DFT-r2SCAN run on V8Ta (I4/mmm), +1.5% biaxial strain in the (001) plane finished: strain component in the direction normal to (001) = -1.509 %
DFT (LDA) run on TiNbRu2Co2 (Imm2, #44) finished: electronic DOS in a window of about ±0.2 eV centered on the Fermi energy = 1.246 states/eV per atom
HISS run on SrMnSb2 (P4/nmm, #129) finished: maximum spin magnetic moment on a single atom = 4.542 μ_B; vs experimental value: SrMnSb2 (orthorhombic Pnma): ordered moment 3.8 μB (for Mn, neutron diffraction)
DFT-PBEsol run on ScH3 (scandium trihydride) (R-3c, #167), at 10 GPa finished: V/N = 7.9 A^3/atom
GLLB-SC run on α-boron (R-3m, #166) finished: calculated smallest direct gap = 2.379 eV; vs experimental value: B (amorphous): smallest direct gap 2.08 eV (298 K, onset of direct absorption, tentative assignment, 0.37 um film, optical absorption)
r2SCAN+D3(BJ) run on LuSe5 (Cmcm, #63), on the lattice of ScSe5 finished: mean nearest-neighbour distance = 2.542 Å, mean bond length between the Lu site and its 8 nearest neighbours = 2.811 Å
DFT-PBEsol run on W2Pd2AgAu (Imma, #74) finished: formation energy from the elements = -0.05 eV atom⁻¹
DFT-PBEsol run on TaRu5CoAl5 (I-4m2, #119) finished: electronic DOS in a window of about ±0.4 eV centered on the Fermi energy = 0.587 states/eV per atom
DFT (LDA) run on SrNi2SiGe (I4mm, #107) finished: electronic DOS in a window of about ±0.2 eV centered on the Fermi energy = 0.621 states/eV per atom
DFT-PBEsol run on ZrPtGa (P-62m, #189) finished: electronic DOS in a window of about ±0.2 eV centered on the Fermi energy = 0.247 states/eV per atom
mTASK run on MgGa2Se2S2 (C2) finished: m_e* = 0.27 m_e
DFT-PBEsol run on SmAuGe (Cmc21) finished: a-axis length = 4.436 Å, b lattice parameter = 7.688 Å, length of lattice vector c = 7.698 Å, density = 10.63 g cm⁻³, mean nearest-neighbour distance = 2.752 Å, distance from gold to the closest atom in its first coordination shell = 2.580 Å
DFT-PBEsol run on TaRh3 (I4/mmm) finished: density = 14.24 g cm⁻³, mean nearest-neighbour distance = 2.707 Å, a-axis length = 3.858 Å, length of lattice vector c = 15.34 Å, mean bond length between the Rh site and its 12 nearest neighbours = 2.723 Å
r2SCAN+rVV10+SOC run on ZrTeBrI (R3m) finished: formation energy from the elements = -0.84 eV atom⁻¹
r2SCAN+rVV10 run on NbWTe5 (P2_1/m, #11) finished: electronic DOS in a window of about ±0.4 eV centered on the Fermi energy = 0.370 states/eV per atom
optPBE-vdW run on Pt2Al (Pnma), +1.2% biaxial strain in the (010) plane finished: electronic DOS in a window of about ±0.4 eV centered on the Fermi energy = 0.365 states/eV per atom
rev-vdW-DF2 run on Mg3CdSn2S6 (P4mm) finished: electronic DOS in a window of about ±0.4 eV centered on the Fermi energy = 0.065 states/eV per atom
MVS run on NaBa2Fe2N3 (C2/c, #15) finished: magnetic moment per atom = 0.00 μ_B/atom
DFT-HSE06 run on Zr3AlC (Pm-3m, #221), +1% biaxial strain in the (001) plane finished: electronic DOS in a window of about ±0.2 eV centered on the Fermi energy = 0.344 states/eV per atom
RS-DDH run on double perovskite MgLa2GeO6 finished: calculated smallest direct gap = 6.683 eV
MVS run on α-cadmium diphosphide, +2% biaxial strain in the (100) plane finished: m_e* = 0.54 m_e
DD-RSH-CAM run on Bi2LaGaO6 (R3), on the lattice of Bi2LaAlO6 finished: strong optical absorption onset E_onset at 10 μm⁻¹ = 4.816 eV, optical reflectivity at a wavelength of 589 nm = 15.16 %, n(589 nm) = 2.276, k at 589 nm = 0.000, n(193 nm) = 2.896, k at 193 nm = 1.053
DFT-PBEsol run on FeCu7 (Fm-3m, #225) (remark: not the ground state) finished: elastic stiffness constant C44 = 90.55 GPa, maximum spin magnetic moment on a single atom = 2.469 μ_B, VRH Poisson's ratio = 0.339, polycrystalline longitudinal elastic wave velocity v_l = 5.188 km/s, shear sound speed (polycrystalline) = 2.558 km/s, Debye temperature Θ_D from the average sound velocity = 380.2 K
HISS run on CdMn3Se2Te2 (R3m, #160), at 0.5 GPa (remark: not the ground state) finished: maximum spin magnetic moment on a single atom = 4.648 μ_B
DFT-HSE06 run on Cd7BeS6Se2 (P3m1, #156), +1% biaxial strain in the (11-20) plane finished: calculated band gap = 1.58 eV
MACE-MPA-0+D3(BJ) (machine-learned potential) run on Hg3Cd2S5 (R3m) finished: formation energy from the elements = -0.39 eV atom⁻¹
DFT-PBEsol run on CoNi5 (P2/m, #10), +1.5% biaxial strain in the (100) plane, other dimensions held finished: calculated band gap = 0.00 eV
rev-vdW-DF2 run on 3R-niobium disulfide, +3% uniaxial strain along [11-20] (remark: doubtful: the average over energy may be far from the value at the Fermi level itself, and can even change the other way) finished: electronic DOS in a window of about ±0.2 eV centered on the Fermi energy = 0.938 states/eV per atom
PET-MAD-S 1.6 (machine-learned potential) run on Pd2AlSi (P2_1/c, #14) (remark: without LO-TO splitting) finished: highest phonon wavenumber at q = 0 (without LO–TO splitting) = 372 cm^-1
DFT-r2SCAN run on AgCu2O4 (Imma, #74), -1.5% biaxial strain in the (010) plane finished: optical reflectivity at a wavelength of 589 nm = 36.58 %, n(589 nm) = 2.846, k at 589 nm = 1.777, n(193 nm) = 1.689, k at 193 nm = 1.037
PET-OMat-S (machine-learned potential) run on Mn2Ni3Zn (P-3m1, #164) finished: lowest optical phonon frequency at Γ (imaginary shown as negative) = 76.97 cm^-1
DFT-PBEsol run on Pb5SnS3Te3 (P3m1) (remark: doubtful: the gap is so narrow that the bands may be inverted) finished: m_e* = 0.12 m_e